rev-vdW-DF2 predicts that Sc2GeSb2Se7 in #164 (+1.5% biaxial strain in (0001), no Poisson relaxation) has a mean distance to the nearest neighbour of 2.777 Å, a shortest distance from Sc to its first shell of neighbours of 2.640 Å and a longest distance from Sc to its first shell of neighbours of 2.903 Å.
DFT (PBEsol) predicts that NiZnGa2 in P-3m1 (at 4 GPa) has a lowest optical phonon at the zone centre (negative if imaginary) of 138.1 cm⁻¹.
DFT (PBE) predicts that CdAs in #186 has an energy of formation of 0.2 eV/atom.
DFT (PBE) gives Pt4Bi7Sb in #146 an energy of formation of -0.3 eV/atom.
DFT (PBE) predicts that ordered Mg0.25Zn0.75O in #156 (biaxial ε_∥ = -3%, (0001) plane) has a strain normal to the (0001) plane of 2.738 %.
PET-OMat-S (machine-learned potential) gives Ba2TiSnO6 in #123 (biaxial ε_∥ = -0.5%, (001) plane) an energy relative to the unstrained cell of 0.614 meV/atom and a mean in-plane stress, positive in tension of -1.427 GPa.
r2SCAN meta-GGA predicts that InAuAlAs3 in #8 has an energy of formation of -0.2 eV/atom.
DFT (PBE) predicts that Pb4ZrO6 in #167 has a hole mass (harmonic mean over directions) of 0.852 m_e.
GFN1-xTB (tight binding) gives W3MoS8 in Imm2 (+1.5% shear strain between [001] and [010]) a computed band gap of 1.4 eV. Experimentally, Mo0.25W0.75S2 (alloy, P63/mmc) has an optical gap of 1.9 eV (1 layer, reflectance contrast at room temperature).
DFT (PBE) predicts that LuCo3P2 in #191 (with the lattice vectors of HfCo3P2) has a mean distance to the nearest neighbour of 2.348 Å and a mean distance from the Lu site to its 18 nearest neighbours of 2.978 Å.
DFT (PBE) gives MgCd5As4 in P-42m a volume of 26 Å³/atom.
r2SCAN meta-GGA gives W5Mo3 in P2 (at 4 GPa) a lattice constant a of 2.727 Å, a lattice constant b of 8.930 Å, a lattice constant c of 5.226 Å, a density of 15.99 g/cm³, a mean distance to the nearest neighbour of 2.727 Å and a shortest distance from Mo to its first shell of neighbours of 2.726 Å.
DFT (PBE) predicts that CaVIn9 in #194 has a largest spin moment on one atom of 2.130 μB.
r2SCAN meta-GGA predicts that alpha-CsSnI3 in Pm-3m (-1.2% uniaxial strain along [111]) has a computed smallest direct gap of 0.470 eV.
DFT (PBE) predicts that Cu2InAlO4 in #10 has a mean electron mass of 0.54 m_e.
DFT (PBE) predicts that ordered AlP0.5As0.5 in #115 (with the lattice vectors of Ga2PAs) has a shear modulus (Hill average) of 44.31 GPa, a Young's modulus (Hill average) of 110.0 GPa, an elastic constant C11 of 137.8 GPa, an elastic constant C12 of 24.52 GPa and an elastic constant C13 of 49.97 GPa.
HSE06@PBE predicts that tetragonal LaOCl in P4/nmm (+3% biaxial strain in the (001) plane, other dimensions held) has a computed smallest direct gap of 6.801 eV.
DFT-LDA gives ordered Ni2Ge0.75Si0.25 in #25 (+1.5% strain along [010], no Poisson relaxation) a computed band gap of 0.0 eV.
DFT (PBE) predicts that SnSi3CGe3 in #8 (biaxial ε_∥ = +1.5%, (001) plane) has an energy relative to the unstrained cell of 4.533 meV/atom and a mean in-plane stress, positive in tension of 2.330 GPa.
rSCAN gives Nb3ReS4Se4 in #156 (under 4 GPa pressure) a density of states within about 0.4 eV of the Fermi level of 0.662 states/eV per atom.
PET-OMat-S (machine-learned potential) predicts that Fe in I4/mmm (remark: doubtful) has a volume of 10 Å³/atom. In experiments on Fe (Im-3m), the volume is 11.76 Å³/atom (298 K, diffraction).
SevenNet-0 (machine-learned potential) gives LaTaO4 (lanthanum tantalate) in #115 (remark: without LO-TO splitting) a top optical phonon of 662 cm-1. In experiments on LaTaO4 (P21/c), the highest zone-centre phonon is 832 cm⁻¹ (polycrystal, 97.5% dense, infrared reflectivity fit).
DFT (PBE) gives Zn4ZrSb2As2 in P4/mmm (-1.5% biaxial strain in the (001) plane) a volume of 22 Å³/atom.
WC predicts that MnCr2O4 in I41md (+3% biaxial strain in the (100) plane) has a largest spin moment on one atom of 4.309 μB.